Simulation summary

formula; symmetry; case; method; calculated min. direct gap [eV]; observed
double perovskite Sr2AlTaO6; Fm-3m; -; DFT-HSE06; 5.212; -
Rb₃LuBr₆; #148; -; mTASK; 7.097; -
cesium hexafluoroaurate(V) (CsAuF₆); #148; -2% biaxial strain parallel to (101̄0); SOGGA11-X; 7.083; -
In₄P₂AsSb; #156; -; r2SCANh+SOC; 0.339; -
SrTa2O6; C2/m; -; DFT-HSE06; 5.805; SrTa2O6 (orthorhombic, Pnma): band gap 4.4 eV
PbSi₃Ge₄; #6; -; DFT-HSE06; 0.744; -
Ga5As3Se3; Pmm2; -; DFT (LDA); 0.285; Ga2.5As1.5Se1.5 (alloy, sphalerite, F-43m): band gap 1.6 eV (conductivity and Hall vs temperature)
LiAg3I4; I-42m; -; PBEsol+D3; 2.127; -
K₂Cd₂SSe₂; #12; -; DFT-HSE06; 2.306; -
Ba₃SSe₂; #15; constrained to the Pb₃SSe₂ lattice; r2SCANh; 2.353; -
CuCd₂GaTe₄; #82; -; DFT-r2SCAN; 0.728; -
Rb3K3OSe2; Fmm2; on the lattice of Rb3K3OTe2; DD-RSH-CAM; 2.755; -
CsRbLi2Te2; P4mm; -; HSEsol; 3.095; -
LiAg₂La₃O₆; #12; -; DSH; 5.416; -
elemental nitrogen (N); #194; -; PBEsol+D3(BJ); 7.005; N2 (Pa-3): optical gap 8.5 eV (film, 6 K, VUV absorption)
Sn3GeO8; Pmmm; -; GW (G0W0@r2SCAN); 2.890; -
Sr₂ZnO₂ClBr; #107; -; WC; 3.366; -
PbGe₂SSeTe; #107; constrained to the Sn₂PbSSeTe lattice; revTPSS; 0.885; -
silicon dioxide (SiO₂); #14; -; DFT-HSE06; 7.491; SiO2 (P42/mnm): optical gap 8.75 eV (single crystal, 290 K, optical absorption threshold)
strontium tungsten oxide (SrWO₄); #166; -; DFT-r2SCAN; 2.727; -
marcasite-type FeSe2; Pnnm; -; DFT-PBEsol; 0.880; -
Mg₃ZnTi₂O₈; #166; -; DFT-PBEsol; 3.850; -
CdMg2SeTe2; C222; on the lattice of CdMg2STe2; MN15-L; 1.733; -
TlCu3S2; C2/m; -; r2SCAN0; 2.256; -